Computed values

With HSE06 hybrid DFT, we obtain for TaMo3 (Cmcm, orthorhombic) a formation enthalpy of -0.13 eV atom⁻¹.
With OFR2, we obtain for FeO (Cmcm) (remark: doubtful: the cell's symmetry or starting geometry may have kept it from a lower structure) a calculated energy gap of 0.00 eV.
Calculations on InSc2Hf (P4/mmm, tetragonal) with rVV10 yield an average volume per atom of 22.9 Å³ per atom.
With r2SCAN meta-GGA, we obtain for InAl2P2Bi (I-4m2, tetragonal) an electron effective mass of 0.12 m_0.
With r²SCAN+D3(BJ), we obtain for TaF4 (I4/mmm) (-2% biaxial strain in the (001) plane) a lattice constant a of 3.984 Å, a unit-cell parameter c of 7.845 Å, a calculated density of 6.855 g/cc, a mean nearest-neighbour (NN) spacing of 1.931 Å, a shortest F–neighbor distance in the first coordination shell of 1.891 Å and a distance from F to its farthest first-shell neighbor of 1.992 Å.
Calculations on TaNb3C4 (Pm-3m) with r2SCAN meta-GGA yield an average volume per atom of 11.2 Å³ per atom.
Calculations on ScPt2Zn3 (P6/mmm, hexagonal) (+0.5% biaxial strain in the (0001) plane) with r²SCAN+D3(BJ) yield an electronic density of states near the Fermi level (within about 0.2 eV) of 0.527 states/eV per atom, a ΔE vs. the undeformed cell of 0.660 meV per atom and a mean in-plane stress σ_∥ (positive = tensile) of 1.238 GPa.
Calculations on Ti3TeS5 (Cm, monoclinic) with rVV10 yield a Te–neighbour distance averaged over the 3 closest atoms of 2.847 Å and a S–neighbour distance averaged over the 3 closest atoms of 2.459 Å.
Calculations on Ba2SrZn3O6 (C2, monoclinic) with r2SCAN meta-GGA yield an electron effective mass of 0.38 m_0.
Calculations on WAlSe4 (Cmmm, orthorhombic) with HSE06 hybrid DFT yield an electronic density of states near the Fermi level (within about 0.2 eV) of 0.467 states/eV per atom.
Calculations on Sr3PbTe4 (Pmmm, orthorhombic) with rev-vdW-DF2 yield an average volume per atom of 36.4 Å³ per atom.
Calculations on Sn2S5 (C2/m, monoclinic) with r2SCAN meta-GGA yield a formation enthalpy of -0.04 eV atom⁻¹.
With r2SCAN meta-GGA, we obtain for SrOsIrSe6 (P312, trigonal) (remark: doubtful: it relaxed to a cell whose proportions differ from the given one's by over 8%; without LO-TO splitting) a highest Γ-point phonon frequency of 228 cm^-1.
With DFT (PBEsol), we obtain for TaNi2In (Fm-3m, cubic) a wavenumber of the lowest-lying optical phonon at the Brillouin zone centre (negative if imaginary) of 138.7 cm^-1.
With DFT (PBEsol), we obtain for SrSnF6 (P312) (+5.4% shear strain between [11-20] and [1-100]) a ΔE vs. the undeformed cell of 1.059 meV per atom and a shearing stress of 0.366 GPa.
Calculations on AlVO4 (P2/c) with DFT-LDA yield an orientationally averaged effective hole mass (harmonic average) of 0.940 m_0.
Calculations on TiCoGe (P-6m2, hexagonal) with HSEsol yield an average volume per atom of 13.3 Å³ per atom.
Calculations on Sc4N2O3 (C2/m, monoclinic) with DFT (PBEsol) yield a calculated direct band gap of 2.000 eV.
Calculations on Ag2HfCl2Br4 (C2/m, monoclinic) with r2SCAN meta-GGA yield a static ε_r of 9.5.
Calculations on Ga2SnS (I-42d, tetragonal) with DFT (PBEsol) yield a Voigt–Reuss–Hill shear modulus of 25.44 GPa, a Young's modulus (Voigt–Reuss–Hill average) of 65.47 GPa, an elastic tensor component C11 of 71.63 GPa, an elastic tensor component C12 of 43.79 GPa, an elastic tensor component C13 of 38.89 GPa and an elastic tensor component C33 of 74.19 GPa.
With HSE06 hybrid DFT, we obtain for Na3AuC4N4 (R3c) (remark: without LO-TO splitting) a highest Γ-point phonon frequency of 2201 cm^-1.
In experiments on LuFeO3 (P63cm), the ordered moment is 2.84 μB (for Fe, 6 K, neutron diffraction). With HSE06 hybrid DFT, we obtain for LuFeO3 (R-3c) a largest atomic spin magnetic moment of 4.187 μ_B.
With M08-HX, we obtain for Zn5NiO6 (C2/m) (+4.5% shear strain between [100] and [010]) a largest atomic spin magnetic moment of 1.774 μ_B.
Calculations on CuCd (Pnma) (on the lattice of PdCd) with DFT-LDA yield a calculated energy gap of 0.00 eV.